Computed values

triclinic Bi4 O7 (P-1), +3% (100) biaxial strain; LDA; computed smallest direct gap 1.328 eV [experiment: unstrained Bi4 O7 (P-1): band gap 1.89 eV (optical gap quoted from earlier work)]
trigonal Al5 As3 Bi3 In1 (P3m1); HSE06; computed smallest direct gap 0.200 eV
monoclinic Au2 C2 N2 O1 S1 (Pm), +1% (001) biaxial strain; r2SCAN+D3(BJ); computed smallest direct gap 2.268 eV
monoclinic Bi1 Sb2 Sc1 Se2 Te4 (Pm), under biaxial strain of +1.5% in the (010) plane, other dimensions fixed; HSE06+D3(BJ); computed smallest direct gap 1.247 eV